Calculated properties

## Ca3Y3As2PS3 [Cm]
rev-vdW-DF2 results
calculated smallest direct gap: 1.111 eV

## Rb2Pb2PAs [P3m1]
HSE06 results
calculated smallest direct gap: 0.959 eV

## Fr2NiF6 [Fm-3m], -0.75% biaxial strain in the (001) plane
r²SCAN results
calculated smallest direct gap: 2.393 eV

## KSnAs [P63mc], on the lattice of KSnSb
HSE06@PBE results
calculated smallest direct gap: 0.660 eV

## ZnHgSeTe [P3m1]
HSE06 results
calculated smallest direct gap: 0.182 eV

## Ga2Se3 [P61], +1% biaxial strain in the (10-10) plane
PBEsol results
calculated smallest direct gap: 0.848 eV
expt.: unstrained Ga2Se3 (α, sphalerite, F-43m): smallest direct gap = 2.1 eV

## Ge2H4O2SSe [Pc], at 3 GPa
HSE06+D3 results
calculated smallest direct gap: 3.854 eV
harmonic mean of the directional hole effective masses: 0.989 m_e

## AgCdHgBSe4 [I-4], +2% uniaxial strain along [100]
vdW-DF-cx results
remark: doubtful: the gap is so narrow that the bands may be crossed or inverted
calculated smallest direct gap: 0.091 eV

## BiS2 [C2/m]
HSE06+D3 results
calculated smallest direct gap: 1.955 eV

## AgCd2GaS4 [Pm]
HSE06 results
calculated smallest direct gap: 0.436 eV
harmonic mean of the directional hole effective masses: 0.470 m_e
expt.: AgCd2GaS4 (orthorhombic, Pmn21): optical gap = 2.15 eV (300 K)

## Al5PSb4 [I-4]
r²SCANh results
calculated smallest direct gap: 2.281 eV

## Ga2TaPO8 [Cmmm], at 6 GPa
r²SCAN+rVV10 results
calculated smallest direct gap: 2.070 eV

## B1 InN, -2.4% biaxial strain in the (001) plane, other dimensions held
LDA results
calculated smallest direct gap: 1.272 eV
expt.: unstrained InN (P63mc): band gap = 0.7 eV (approximate)

## C7H5Cl2NO2 [P-1], on the lattice of C7H5Br2NO2
rVV10 results
calculated smallest direct gap: 2.719 eV

## Cs2SiS3 [C2/m], +3% uniaxial strain along [100], other dimensions held
PBEsol+D3 results
calculated smallest direct gap: 2.909 eV

## Ca2Ga2O5 [Ima2]
TASK results
calculated smallest direct gap: 4.013 eV

## ScHI2 [R3m], +4.5% shear strain between [1-100] and [0001]
HSE03 results
calculated smallest direct gap: 3.115 eV
harmonic mean of the directional hole effective masses: 0.819 m_e

## ZnCdTe2 [P-4m2], +3% uniaxial strain along [110], other dimensions held
LDA results
calculated smallest direct gap: 0.463 eV

## chalcopyrite AgAlS2 [I-42d]
B1WC results
calculated smallest direct gap: 3.065 eV
energy difference ΔE with respect to the Ama2 phase: -104.7 meV/atom
expt.: band gap = 3.13 eV (single crystal, room-temperature gap)

## HfOBr2 [R3m], at 0.5 GPa
HSE03 results
calculated smallest direct gap: 3.231 eV

## Sr2SnO4 [P42/ncm], -1% uniaxial strain along [001]
PBEsol0 results
calculated smallest direct gap: 5.290 eV
median energy of optical excitations: 11.39 eV
expt.: unstrained Sr2SnO4 (Cmce): optical gap = 4.6 eV (roughly, at an unstated temperature, by optical absorption)

## LiPbTeF [P4/nmm]
PBEsol results
calculated smallest direct gap: 1.125 eV

## AgBr3 [R-3m]
B3LYP results
calculated smallest direct gap: 1.541 eV

## Pb5ZnSTe5 [P3m1]
PBE0 results
calculated smallest direct gap: 2.114 eV

## SrBi2S4 [Cmcm]
HSE06 results
calculated smallest direct gap: 1.600 eV
median energy of optical excitations: 4.082 eV

## foordite (SnNb2O6)
HSE06 results
calculated smallest direct gap: 2.659 eV
median energy of optical excitations: 6.617 eV

## LiScNiSi [F-43m]
HSE06 results
calculated smallest direct gap: 1.352 eV
Voigt–Reuss–Hill shear modulus: 83.29 GPa
Young's modulus E in the Hill approximation: 202.3 GPa
C11: 203.5 GPa
C12: 75.37 GPa
C44: 99.27 GPa

## C7H4NiO2S7 [C2/c], at 2 GPa
HSE06+D3(BJ) results
calculated smallest direct gap: 0.822 eV
harmonic mean of the directional hole effective masses: 4.470 m_e

## SnBi2ZrO6 [R3], +1.5% shear strain between [0001] and [1-100]
r²SCAN50 results
calculated smallest direct gap: 5.480 eV

## C9H5F3MoO3 [P1]
HSE06+D3(BJ) results
calculated smallest direct gap: 4.199 eV

## Pt2Ge2TeSe [P21]
HSE12 results
calculated smallest direct gap: 1.183 eV

## CsBrF6 [R-3m]
HSE06 results
calculated smallest direct gap: 5.337 eV